WS3 (Pm-3m) by DFT-r2SCAN -> average volume per atom 25 A^3/atom
rock salt lanthanum monosulphide by CHGNet 0.3.0 (machine-learned potential) -> average volume per atom 25 A^3/atom; vs experimental value: volume = 25.08 Å³/atom (diffraction)
Hf3GeO8 (Cm) by MACE-MPA-0+D3(BJ) (machine-learned potential) -> average volume per atom 14 A^3/atom
Al$_{12}$Mo (No. 204) by DFT-PBEsol -> average volume per atom 16 A^3/atom
N$_{7}$Nb$_{3}$Zr$_{4}$ (No. 12) by PET-MAD-S 1.6 (machine-learned potential) -> average volume per atom 12 A^3/atom
Cr$_{3}$NiSb$_{4}$ (No. 164) by DFT-r2SCAN -> average volume per atom 20 A^3/atom
As$_{12}$Cr$_{2}$Nb (No. 15) by DFT-PBE -> average volume per atom 19 A^3/atom
Al$_{2}$Cu (No. 164), [1$\bar{1}$00] axis strained uniaxially by +0.5% by DFT-PBEsol -> average volume per atom 14 A^3/atom; vs experimental value: unstrained Al2Cu (I4/mcm): volume = 14.96 Å³/atom (diffraction)